First-principles data

Task: estimate the PBE result for Ba substituting for Y (site 2 of 2) in monoclinic NbTaY2O8 (space group C2) (1 in 4).
Answer: theoretical energy of the lowest unoccupied state relative to the highest occupied state 0.000 eV

Q: What does LAK give for a (0001) surface slab of Lu2O3 (about 12 Å thick, with Se for the outermost O)?
A: The ionization energy is 6.29 eV.

Q: What does PBE give for the (010) face of monoclinic CoFeB2 (space group P21/m) (9.0 Å film)?
A: The mean nearest-neighbor separation is 1.934 Å, the film thickness t from the outermost nuclear positions is 7.427 Å and the separation of the closest pair of atoms is 1.774 Å.

Q: What does MS2 give for a neutral Li interstitial defect in trigonal InGa5As6 (space group P3m1) (36-atom cell, from the pure elements) (remark: doubtful: it includes the strain energy of another functional's geometry)?
A: The defect formation enthalpy ΔHf is 0.27 eV.

Task: estimate the LDA result for a (111) surface slab of Mg2Si (about 15 Å thick).
Answer: CBM depth below vacuum 2.67 eV

Q: What does PBEsol give for the (010) face of orthorhombic SnPbS2 (space group Amm2) (4.1 Å film)?
A: The surface energy is 0.29 J/m^2.

Task: estimate the r²SCAN result for tetragonal Al2CuAg (space group P4mm).
Answer: density of states within about 0.2 eV of the Fermi energy 0.344 states/eV per atom

Q: What does r²SCAN give for rhombohedral Pb3BiK2 (space group R-3m) (remark: doubtful: the k-mesh, or the interpolation on it, may be too coarse)?
A: The density of states within about 0.4 eV of the Fermi energy is 0.392 states/eV per atom and the energy of mixing ΔE_mix (reference states: KBi2 and KPb2, both in space group Fd-3m) is -11.03 meV/atom.

Task: estimate the PBE result for monoclinic NbTa5N3 (space group Cm) (remark: doubtful: it includes the strain energy of another functional's geometry).
Answer: energy of mixing ΔE_mix (reference states: Nb2N and Ta2N, both in space group P-31m) -3.353 meV/atom

Q: What does LDA give for a neutral Te-site vacancy in tetragonal ordered CdSe0.5Te0.5 (space group P-4m2) (under +2% of biaxial strain in the (001) plane, 32-atom cell, from the pure elements)?
A: The defect formation enthalpy ΔHf is 2.62 eV.

Task: estimate the LDA result for the (001) face of orthorhombic ordered Hf0.5Ti0.5N (space group Pmmn) (15.8 Å film).
Answer: theoretical band-gap energy 0.00 eV

Q: What does PET-MAD-S 1.6 (machine-learned potential) give for the (110) surface of AuSn3 (space group P4/mmm) (8.4 Å film)?
A: The surface energy is 0.51 J/m^2.

Q: What does HSE06@PBE give for corundum-type In2O3?
A: The theoretical minimum direct energy gap is 2.405 eV.
In experiments on In2O3 (cubic, Ia-3), the band gap is 2.8 eV (direct).

Task: estimate the r²SCAN result for Ge substituting for In (site 1 of 3) in monoclinic AlGa2In3N6 (space group Cm) (1 in 9).
Answer: a-axis lattice constant 12.30 Å, unit-cell edge length b 3.323 Å, lattice parameter c 7.919 Å, mean distance between the dopant and its 4 nearest neighbours 1.886 Å and lattice volume change on a per-atom basis -1.394 %

Q: What does PBE+rVV10L give for the (001) surface of rock-salt TiN (space group Fm-3m) (12.8 Å film)?
A: The density of states within about 0.2 eV of the Fermi energy is 0.374 states/eV per atom.

Task: estimate the HSE06+D3(BJ) result for the (110) face of chalcopyrite GaCuSe2 (3.9 Å film).
Answer: theoretical band-gap energy 2.90 eV
Measurements on bulk GaCuSe2 (chalcopyrite, I-42d) find a band gap of 1.68 eV.

Q: What does PBEsol give for the (110) face of tetragonal ordered Mg0.2Zn0.8O (space group I4/mmm) (6.4 Å film)?
A: The ionization energy is 5.00 eV.

Q: What does RPBE give for a (100) film of SrAl4 (about 9 Å thick, with Ba for the outermost Sr) (remark: doubtful)?
A: The density of states within about 0.2 eV of the Fermi energy is 0.438 states/eV per atom.

Task: estimate the LDA result for cubic GaTa12Ge3 (space group Fm-3) (remark: doubtful: it includes the strain energy of another functional's geometry).
Answer: energy of mixing ΔE_mix (reference states: Ta3Ge and Ta3Ga, both in space group Pm-3n) 1.992 meV/atom

Task: estimate the r2SCAN+D3(BJ) result for the (001) face of cubic CuS2 (space group Pa-3) (5.7 Å film).
Answer: work function φ 5.42 eV

Q: What does PBEsol give for a neutral N-site vacancy (next to 3 Ga and 1 In) in trigonal ordered In0.5Ga0.5N (space group P3m1) (36-atom cell, from the pure elements)?
A: The defect formation enthalpy ΔHf is 2.64 eV.

Q: What does r²SCAN give for monoclinic ordered Ta0.75Nb0.25N (space group C2) (remark: doubtful)?
A: The average electron effective mass is 0.51 m_e.

Task: estimate the PBE result for neutral Zr on the Ti site (site 1 of 2) in rhombohedral ordered Zr0.4Ti0.6N (space group R-3m) (40-atom cell, from the pure elements).
Answer: defect formation enthalpy ΔHf 0.11 eV

Task: estimate the PBEsol result for Br substituting for Te (next to 3 Sb and 3 Te) in rhombohedral GeSb2Te4 (space group R-3m) (1 in 16).
Answer: ΔE_sub -0.30 eV

Q: What does PBE give for the (100) face of tetragonal Hf4N3 (space group I4/mmm) (11.3 Å film)?
A: The work function φ is 2.88 eV.

Q: What does HSE06@PBE give for a two-dimensional (2D) nanosheet of rhombohedral BiSbSeTe2 (space group R3m) (2 layers) (remark: doubtful)?
A: The CBM depth below vacuum is 4.42 eV.

Q: What does PBEsol give for the (110) face of antifluorite Na2Se (space group Fm-3m) (19.3 Å film)?
A: The ionization energy is 4.62 eV.

Task: estimate the PBEsol result for the (11-20) surface of CoNiAl (space group P3m1) (3.9 Å film).
Answer: mean nearest-neighbor separation 2.357 Å, film thickness t from the outermost nuclear positions 2.866 Å and separation of the closest pair of atoms 2.191 Å

Task: estimate the PBE+D3(BJ) result for a two-dimensional (2D) nanosheet of monoclinic ordered Cd0.5Zn0.5Cl2 (space group C2/m) (1 layer).
Answer: enthalpy of formation -1.12 eV/atom

Task: estimate the PBEsol result for Na substituting for Sr in Sr2TiTaO6 (space group P4/mmm) (1 in 8).
Answer: ΔE_sub 1.59 eV

Q: What does PBEsol give for the (110) face of tetragonal FeMn (space group P4/mmm) (5.1 Å film) (remark: doubtful)?
A: The work function φ is 4.95 eV.

Task: estimate the PW91 result for rhombohedral TaKO3 (space group R-3).
Answer: enthalpy of formation -2.69 eV/atom
Experiment gives TaKO3 (perovskite, Pm-3m) a formation enthalpy of -1408 kJ/mol (powder, calorimetry).